Calculated properties

Pt2NiAuAl6 in P3m1 / vdW-DF2 / theoretical Eg 0.00 eV
Ca6SbP5 in P31m / HSE06 hybrid DFT / theoretical Eg 0.79 eV
Ba3ZnAs2O in P4/mmm, pressurized to 2 GPa / HSE06 hybrid DFT / theoretical Eg 0.98 eV
Mg4ZnSe5 in R-3m / MN15 / theoretical Eg 3.62 eV
NaYIn2Br6 in R3 / DD-PBE0 / theoretical Eg 4.74 eV
AgBiTe2 in R3m / PBE0 (remark: doubtful: it relaxed to a cell whose proportions differ from the given one's by over 8%) / theoretical Eg 1.62 eV; vs experiment: AgBiTe2 (rocksalt (B1), Fm-3m): band gap = 0.3 eV
Ca2PtO4 in Cmmm, pressurized to 6 GPa / HSE06 hybrid DFT / theoretical Eg 3.16 eV
stishovite (SiO2) in P42/mnm / r²SCANh / theoretical Eg 7.33 eV; vs experiment: optical gap = 8.75 eV (single crystal, 290 K, optical absorption threshold)
ZrTi2N3 in I4/mmm, -1.5% uniaxial deformation along [110] / HSE06 hybrid DFT / theoretical Eg 0.00 eV
C7H3ClN2O2 in P-1, +1.5% biaxial strain parallel to (001) / HSE06+D3 / theoretical Eg 3.87 eV
hexagonal Mn5Ge3 in P63/mcm, -2.4% biaxial strain in the (0001) plane / r2SCAN meta-GGA / theoretical Eg 0.00 eV; vs experiment: unstrained Mn5Ge3 (P63/mcm): band gap = 0 eV (metallic, no gap)
MnCo3Pd in Imm2, -1.2% biaxial strain parallel to (010) / HSE06 hybrid DFT / theoretical Eg 0.00 eV
C6H16B2Cl4N2 in P-1, +4.5% biaxial strain in the (001) plane, other dimensions held / rVV10 / theoretical Eg 5.60 eV
Al5As3Se3 in Pmm2, at 2 GPa / DD-r²SCANH / theoretical Eg 2.27 eV
C5H5N3Te in P-1 / DD-r²SCANH / theoretical Eg 2.89 eV
C6H14N4O4S2 in P-1 / PBE0-1/3 / theoretical Eg 5.12 eV